DFT results

ScOBr (Imma) was studied in HSE06+D3(BJ) (remark: without LO-TO splitting), where its highest zone-center phonon frequency equals 602 cm⁻¹.
cubic InSr$_3$O (Pm$\bar{3}$m) ((001) biaxial strain, ε$_∥$ = +2%, ε$_⊥$ = 0) was studied in r²SCAN (remark: without LO-TO splitting), where its highest zone-center phonon frequency equals 229 cm⁻¹.
In3GaAlAs5 (R3m) was studied in r²SCAN (remark: without LO-TO splitting), where its highest zone-center phonon frequency equals 363 cm⁻¹.
Within rVV10, orthorhombic GeO (Imm2) (at 2 GPa) (remark: without LO-TO splitting) is found to have a highest zone-center phonon frequency of 534 cm⁻¹.
Within GGA-PBEsol, rhombohedral SnCdPb$_2$S$_4$ (R3m) (remark: without LO-TO splitting) is found to have a highest zone-center phonon frequency of 240 cm⁻¹.
Sn2AsS (R-3m) (-3.6% uniaxial strain along [11-20]) was studied in GGA-PBEsol (remark: without LO-TO splitting), where its highest zone-center phonon frequency equals 164 cm⁻¹.
Within r²SCAN, Zn6S2TeSe3 (P1) (+0.75% uniaxial strain along [001]) (remark: without LO-TO splitting) is found to have a highest zone-center phonon frequency of 307 cm⁻¹.
In the lab, PbCsCO3F (P-6m2) shows a highest zone-centre phonon of 1407 cm⁻¹ (vibrational spectroscopy). Within LDA, hexagonal PbCsCO$_3$F (P$\bar{6}$m2) (remark: without LO-TO splitting) is found to have a highest zone-center phonon frequency of 1449 cm⁻¹.
rhombohedral PtBa (R$\bar{3}$m) was studied in PET-OMat-S (machine-learned potential) (remark: without LO-TO splitting), where its highest zone-center phonon frequency equals 142 cm⁻¹.
Within PET-OMat-S+D3(BJ) (machine-learned potential), Ga3Al3TeSe2S3 (P31m) (remark: without LO-TO splitting) is found to have a highest zone-center phonon frequency of 421 cm⁻¹.
Within SevenNet-0 (machine-learned potential), CaLaPt2As2 (P-3m1) (remark: without LO-TO splitting) is found to have a highest zone-center phonon frequency of 179 cm⁻¹.
Within GGA-PBEsol, monoclinic BeMg$_2$S$_3$ (Cc) (+1.5% [010]/[001] shear strain) (remark: without LO-TO splitting) is found to have a highest zone-center phonon frequency of 521 cm⁻¹.
Within EAM (force field), L12 FeNi$_3$ (Pm$\bar{3}$m) (remark: without LO-TO splitting) is found to have a highest zone-center phonon frequency of 311 cm⁻¹.
Within GGA-PBEsol, hexagonal Al$_2$AuAgO$_4$ (P$\bar{6}$m2) (+3% [0001] uniaxial strain) (remark: without LO-TO splitting) is found to have a highest zone-center phonon frequency of 753 cm⁻¹.
Within GGA-PBEsol, tetragonal AgRuTiY (P4mm) (remark: without LO-TO splitting) is found to have a highest zone-center phonon frequency of 272 cm⁻¹.
Within r²SCAN, orthorhombic Sn$_2$CN$_4$ (Aea2) (-1.2% [001] uniaxial strain) (remark: without LO-TO splitting) is found to have a highest zone-center phonon frequency of 2181 cm⁻¹.